Formula	Symmetry	System	Theory	Result	expt.
Pd4SnSb	P4mm	-	r²SCAN	lowest optical phonon frequency at Γ (imaginary shown as negative) 52.80 1/cm	-
Al2CuIr	Cmme, #67	-	r²SCAN	a-axis lattice constant 5.070 Å; unit-cell edge length b 8.055 Å; unit-cell edge length c 5.206 Å; mass density 9.677 g cm⁻³; ⟨dNN⟩ 2.542 Å	a = 5.065 Å (X-ray powder diffraction, on the paper's own axes)
Cr2NbO8Ti	C222, #21	under an applied pressure of 1.5 GPa	v2-sregTM	magnetic moment 0.4 μB per atom	-
Mg2Cd2S3Se	R-3m	-	GGA-PBEsol	volume per atom 19 Å^3/atom	-